Computed values

HfGeSi4P8 [I-4]; PBEsol; V/N: 18.1 A^3/atom
CuPt-ordered GaAlAs2, +3.6% uniaxial strain parallel to [0001]; PET-OMAD-S (machine-learned potential); strain energy per atom: 10.54 meV/atom; stress along the uniaxial loading direction (positive for tension): 4.068 GPa
HfSnO4 [Pnc2]; r2SCAN; calculated energy band gap: 3.75 eV
NiAs-type PtSn [P6_3/mmc], +2% uniaxial strain parallel to [1-100]; PBEsol; V/N: 20.1 A^3/atom; vs experimental value: unstrained PtSn (P63/mmc): volume = 19.91 Å³/atom (diffraction)
Ba2RuTaO6 [P4/mmm]; HSEsol; total magnetic moment per atom: 0.11 μB/atom
NaY2Zn8In [Pmm2], +1.6% uniaxial strain parallel to [001]; PBE; a: 4.471 Å; unit-cell parameter b: 6.648 Å; c-axis lattice parameter: 7.896 Å; theoretical density: 5.933 g cm⁻³; average nearest-neighbor distance ⟨d_NN⟩: 2.749 Å; minimum first-shell distance around Zn: 2.583 Å
zinc metasilicate (ZnSiO3) [C2/m]; PET-MAD-S 1.6+D3(BJ) (machine-learned potential); V/N: 9.3 A^3/atom; vs experimental value: ZnSiO3 (C2/c): volume = 11.05 Å³/atom (diffraction)
CdZnS2 [P3m1], -1.2% uniaxial strain parallel to [0001]; PBEsol; strain energy per atom: 1.012 meV/atom; stress along the uniaxial loading direction (positive for tension): -1.154 GPa
RuCo4Cu [C2/m], +2.4% uniaxial strain parallel to [100]; PBE; total magnetic moment per atom: 1.06 μB/atom
Si9C [Imm2], +4.5% shear strain between [001] and [010]; GFN1-xTB (tight binding); strain energy per atom: 8.298 meV/atom; shear stress: 3.031 GPa
VOs2Al [Fm-3m]; PBEsol; calculated energy band gap: 0.00 eV
Mg2HgZnO4 [P4mm], P4mm ordered phase, 57% dissimilar pairs; MACE-MPA-0 (machine-learned potential); ΔE relative to the P4mm ordered structure (29% unlike pairs): -0.763 meV/atom